- UO2 (space group Fm-3m), on the r2SCAN+U structure: HISS theoretical band-gap energy 3.92 eV; vs measured: band gap = 1.87 eV (approximate value)
- silicon tetraiodide (space group Pa-3): PBE0 theoretical band-gap energy 4.75 eV
- orthorhombic lithium gallium selenide, with r2SCAN cell and atomic positions: QSGW with the vertex theoretical band-gap energy 3.97 eV; vs measured: band gap = 3.66 eV (at 80 K, from the optical absorption edge, on a single crystal)
- Sr2SnSe5 (strontium tin selenide) (space group P21212): BEEF-vdW theoretical band-gap energy 0.94 eV
- rock salt barium telluride, at the r2SCAN+rVV10 geometry: an optimally tuned hybrid with spin-orbit coupling theoretical band-gap energy 2.70 eV
- argyrodite Ag8GeS6: HSE06+D3 theoretical band-gap energy 1.52 eV; vs measured: band gap = 1.4 eV (single crystal)
- Cs2ZnGe3Te8 (space group P212121), at the r2SCAN+rVV10 geometry: LAK theoretical band-gap energy 0.91 eV; vs measured: band gap = 1.07 eV (orthorhombic)
- Ca3Cr2Si3O12 (space group Ia-3d): r²SCAN+D3 theoretical band-gap energy 3.39 eV